ErPO4 in I41/amd was studied in r²SCAN (remark: doubtful: it includes the strain energy of another functional's geometry), where its E_form equals -3.2 eV/atom. When it is measured, the formation enthalpy is -1985 kJ/mol (powder, 298 K, oxide-melt drop solution calorimetry). BiAlF6 in R-3 was studied in r²SCAN, where its E_form equals -3.2 eV/atom. Within PET-OMAD-S (machine-learned potential), Ir2Cu3Al3 in P3m1 is found to have an E_form of -0.3 eV/atom. Pt3Cu7 in Amm2 was studied in MACE-MPA-0 (machine-learned potential), where its E_form equals -0.1 eV/atom. Within r²SCAN-L, TiAu2Al in P4/mmm (remark: doubtful: it includes the strain energy of another functional's geometry) is found to have an E_form of -0.4 eV/atom. Within r²SCAN-L, Ni2Ge in P-62m (remark: doubtful: it includes the strain energy of another functional's geometry) is found to have an E_form of -0.2 eV/atom. In the lab, Ni2Ge (Pnma) shows a formation enthalpy of -111 kJ/mol. Within r²SCAN, InGa5BP7 in R3m is found to have an E_form of -0.3 eV/atom. Al3SiCP2N in Pm was studied in r²SCAN, where its E_form equals -0.6 eV/atom. CeMnNiGe2 in I-4m2 was studied in PBEsol, where its E_form equals -0.5 eV/atom. Within RPA@r²SCAN, AlB4P5 in Imm2 is found to have an E_form of -0.4 eV/atom. Au5Sn in P2/m was studied in r²SCAN, where its E_form equals 0.0 eV/atom. As measured, Au5Sn (ζ′, hcp, R32) has a formation enthalpy of -34.8 kJ/mol. Within rev-vdW-DF2, InAlCl6 in C2 is found to have an E_form of -1.5 eV/atom. Within SevenNet-0 (machine-learned potential), BaCu6As2 in P4/mmm is found to have an E_form of -0.3 eV/atom. Cu4Ag2Al9 in P-1 was studied in PET-MAD-S 1.6 (machine-learned potential), where its E_form equals -0.1 eV/atom. Ni2AlB2 in Cmmm was studied in LDA (remark: doubtful: it includes the strain energy of another functional's geometry), where its E_form equals -0.3 eV/atom. Ta8V3CrIr4 in Pm-3m was studied in OFR2 (remark: doubtful: it includes the strain energy of another functional's geometry), where its E_form equals -0.4 eV/atom. Ru2NiAgAl6 in Amm2 was studied in BEEF-vdW (remark: doubtful: it includes the strain energy of another functional's geometry), where its E_form equals -0.5 eV/atom. Zn2SiSe4 in Fd-3m was studied in PBEsol, where its E_form equals -0.3 eV/atom. InGa3O6 in Cm was studied in r²SCAN, where its E_form equals -2.0 eV/atom. TiSn2 in Fddd was studied in LDA (remark: doubtful: it includes the strain energy of another functional's geometry), where its E_form equals -0.3 eV/atom. Na2AgAuS2 in P-6m2 was studied in PET-OMat-S (machine-learned potential), where its E_form equals -0.6 eV/atom. CdZnTe2 in P3m1 was studied in PBEsol+D3 (remark: doubtful: it includes the strain energy of another functional's geometry), where its E_form equals -0.3 eV/atom. Na2ZnSiSe4 in I-42m was studied in HSE06, where its E_form equals -0.9 eV/atom. Within HSE06, LiAgTlAlS4 in I-4 is found to have an E_form of -0.8 eV/atom.